DFT results

GGA-PBEsol predicts that GaAl4PAs4 in Imm2 (1.5 GPa) has a volume of 21.9 Å³/atom.
GGA-PBEsol predicts that Ir5RhCo4 in Amm2 has a density of states within about 0.4 eV of the Fermi level of 1.314 states/eV per atom, a spin polarisation near the Fermi level of -3.13 %, a largest spin moment on one atom of 1.078 μB and an energy of mixing from Rh3Co2 and Ir3Co2 in the I4/mmm structure of -5.920 meV/atom.
GGA-PBEsol gives CdGaSbSe in R3m (-2% equibiaxial strain in (0001)) (remark: doubtful: the gap is so narrow that the bands may be crossed or inverted) a calculated smallest direct gap of 0.051 eV.
PET-MAD-S 1.6 (machine-learned potential) gives CuSnAsTe in R3m a volume of 27.3 Å³/atom.
HSE gives NbNi3 in Pmmn (+2% uniaxial strain along [010]) a density of states within about 0.2 eV of the Fermi level of 0.416 states/eV per atom, an energy relative to the unstrained cell of 4.505 meV/atom and a uniaxial stress, positive in tension of 5.793 GPa.
In experiments on unstrained CuAlSe2 (I-42d), the band gap is 2.6 eV. HSE06+D3 predicts that CuAu-ordered copper aluminium diselenide (ε_[110] = +1.6%, uniaxial) has a calculated smallest direct gap of 2.087 eV, an energy relative to the unstrained cell of 0.660 meV/atom and a uniaxial stress, positive in tension of 0.673 GPa.
GGA-PBEsol gives Sr2Cu2In in Immm (remark: without LO-TO splitting) a highest zone-center phonon frequency of 140 cm-1.
GGA-PBEsol predicts that HfAs in R3m (remark: doubtful) has a resistivity from phonons at 300 K (in the basal plane) of 38.48 μΩ cm, a resistivity from phonons at 300 K (along c) of 65.51 μΩ cm, an electron-phonon coupling constant λ of 0.122 and an electrons' mean free path at 300 K of 13.94 nm.
HSE predicts that indium monobismuthide in P4/nmm (+2.4% equibiaxial strain in (001)) (remark: doubtful) has a density of states within about 0.2 eV of the Fermi level of 0.251 states/eV per atom and an energy relative to the unstrained cell of 6.649 meV/atom.
Experimentally, ZrS2 (P-3m1) has a band gap of 1.82 eV. HSE06+D3(BJ) predicts that ZrS2 in R-3m has a calculated band gap of 1.44 eV.
HSE predicts that MgMnPd4Au2N2 in I4/mmm (remark: not the ground state) has a volume of 13.9 Å³/atom.
GGA-PBEsol gives PbMnF6 in R-3m an elastic constant C44 of 22.99 GPa, a largest spin moment on one atom of 2.474 μB, a Poisson's ratio (Hill average) of 0.363, a longitudinal speed of sound in a polycrystal of 3.858 km/s, a transverse speed of sound in a polycrystal of 1.788 km/s and an elastic Debye temperature of 257.4 K.
MACE-MPA-0 (machine-learned potential) gives γ′-Ni3Al in Pm-3m (+0.8% biaxial strain in the (001) plane) (remark: without LO-TO splitting) a highest zone-center phonon frequency of 303 cm-1.
HSE predicts that YCoAl2 in Cmcm (ε_[100] = +1.5%, uniaxial) has a lowest optical phonon at the zone centre (negative if imaginary) of 114.5 cm⁻¹.
GGA-PBEsol predicts that RbLiMg3O4 in Cm has a volume of 12.7 Å³/atom.
HISS gives Ga3Al2N3Sb2 in R3m a volume of 16.7 Å³/atom.
GGA-PBEsol gives TiAuGa2 in P4/mmm a density of states within about 0.4 eV of the Fermi level of 0.474 states/eV per atom and a highest zone-centre vibration of the computed cell of 254.3 cm⁻¹.
As measured, SnTe (NaCl type, Fm-3m) at ambient pressure has a band gap of 0.18 eV (at L). HISS+SOC gives tin monotelluride in Pnma (3 GPa) a calculated band gap of 0.00 eV.
GGA-PBEsol predicts that KLi2F3 in I4/mmm has a formation energy of -2.87 eV/atom.
GGA-PBEsol predicts that VPdNi2Ge2 in P4mm has a formation energy of -0.35 eV/atom.
HSE predicts that Ba2LuNbO6 in Fm-3m has a calculated band gap of 4.59 eV.
SevenNet-0 (machine-learned potential) predicts that ZrTi3N2 in Amm2 (remark: without LO-TO splitting) has a highest zone-center phonon frequency of 532 cm-1.
SCAN gives SiSn in P-6m2 (-1% biaxial strain in the (0001) plane) a calculated band gap of 0.32 eV.
rev-vdW-DF2 predicts that Na2AgBi in Cmcm has a calculated band gap of 0.37 eV.
Experiment gives unstrained Sr3PbO (Pm-3m) a volume of 27.32 Å³/atom (diffraction). vdW-DF2 predicts that antiperovskite Sr3PbO in Pm-3m (-2% equibiaxial strain in (110)) has a volume of 28.6 Å³/atom.
Measurements on unstrained CaMn2Sb2 (trigonal CaAl2Si2-type, P-3m1) find an ordered moment of 2.8 μB (for Mn, neutron diffraction). HSE predicts that CaMn2Sb2 in P21/m (on the lattice of CaMn2Bi2) (remark: doubtful: it relaxed to a cell whose proportions differ from the given one's by over 8%) has a density of states within about 0.2 eV of the Fermi level of 0.093 states/eV per atom, a spin polarisation near the Fermi level of -45.31 % and a largest spin moment on one atom of 4.717 μB.
HSE gives Ca2AgCuP2 in P-6m2 a calculated band gap of 0.68 eV.
In the lab, ZrPt3 (P63/mmc) shows a formation enthalpy of -552 kJ/mol (298 K). HSE predicts that L12 ZrPt3 (remark: doubtful: it includes the strain energy of another functional's geometry) has a formation energy of -1.22 eV/atom.
HSE predicts that SrMgGa2 in Fm-3m has a calculated band gap of 0.00 eV.
MS0 gives Ca2SiGeO6 in Pmc21 a calculated band gap of 4.55 eV.
HSE06+D3(BJ) predicts that HfSnS4 in P3m1 (-0.75% equibiaxial strain in (0001)) has a calculated band gap of 1.96 eV.
r²SCAN gives La5AuS8 in I-4 a density of 5.720 g/cm³, a mean distance to the nearest neighbour of 2.843 Å, a lattice constant a of 8.676 Å, a lattice constant c of 8.854 Å and a mean distance from the Au site to its 4 nearest neighbours of 2.801 Å.